crystal; symmetry; system; experiment; theory; calculated electronic band gap [eV]
B2NP; R3m; -; -; DFT-HSE06; 0.96
CrB-type VB; Cmcm; -1.2% equibiaxial strain in (100); unstrained VB (Cmcm): band gap 0 eV (metallic, no gap); DFT-PBEsol; 0.00
LaNiCuSi2; I-4m2; -; -; DFT (LDA); 0.00
LiCuIn2Te4; I-42m; -; -; r²SCAN+D3(BJ)-ATM; 0.72
HfFeNiSi2; I-4m2; -2.4% [001] uniaxial strain; -; DFT-HSE06; 0.00
BaAgP; P-6m2; -1.5% [0001] uniaxial strain; -; DFT-HSE06; 0.75
In2BNP2; Cm; -0.75% [001] uniaxial strain; -; revTPSS; 0.00
MgIrNiGa; I-4m2; -; -; DFT-HSE06; 0.00
NbMoS3Se; P3m1; uniaxial strain ∥ [11-20]: +1.5%, transverse dimensions constant; -; HSEsol; 0.00
Rb2K2Ag2AsP; Pm; -; -; DD-RSH-CAM; 2.14
cubic BaF2; Fm-3m; initialized in the C2/m phase; band gap 10.6 eV; SCAN0; 9.76
Sn3Se4Te2; P-3m1; +1.6% [11-20] uniaxial strain; -; r²SCAN+D3(BJ)+SOC; 0.00
ordered Ga0.25Al0.75N; P-4m2; -2.4% equibiaxial strain in (001); Ga0.25Al0.75N (alloy, wurtzite, P63mc): band gap 5.25 eV (film, 300 K, deep-UV photoluminescence); DFT-PBEsol; 2.97
BiSbSe2Te; P2_1/m; P = 3 GPa; BiSbSe2Te (tetradymite solid solution, R-3m) at ambient pressure: band gap 0.3 eV (77 K, scanning tunneling spectroscopy); HSE06+D3(BJ); 0.51
Na2ThSnS4; P2/m; -; -; DFT-HSE06; 1.86
Lu3InC6N12; R3; -; -; DFT-HSE06; 4.63
Pb2AlNbO6; Fm-3m; -; -; DFT-HSE06; 3.67
ZnSc4C2S; P-6m2; -; -; optPBE-vdW; 0.00
Ga2AlAs3; P3m1; +3.6% equibiaxial strain in (0001); -; DFT-r2SCAN; 0.55
SnSi6C; Pm; -2.25% equibiaxial strain in (100); -; HISS; 0.00
hcp Ba; -; -; Ba (phase not stated): band gap 0 eV (metallic, no gap); vdW-DF-cx; 0.00
Zn3ZrTi2N6; P31m; -; -; DFT-PBEsol; 1.38
Hf2Zr2CN3; P4/mmm; fixed Hf2Nb2CN3 cell; -; DFT-r2SCAN; 0.00
BaPdSb2; Cmcm; -; -; DFT-HSE06; 0.00
TiSiO4; P2/c; -; -; DFT-HSE06; 3.92
NaAg2ScCl6; R-3; -; -; DD-r²SCANH; 6.01
HfPtS2Se2; P3m1; -; -; HSE06+D3(BJ); 1.07
AuCu2SbS4; I-42m; uniaxial strain ∥ [001]: +2%, transverse dimensions constant; -; PBEsol+D3; 0.00
H2SO4; C2/c; P = 1.5 GPa; -; DFT (LDA); 6.50
ordered Ga2Se0.5S2.5; Cm; -; -; HSE06+D3(BJ); 2.43
MnFe2; Cmcm; +2.4% biaxial strain in the (100) plane; -; DFT (LDA); 0.00
ZrHfAg; P4/nmm; -; -; DFT-HSE06; 0.00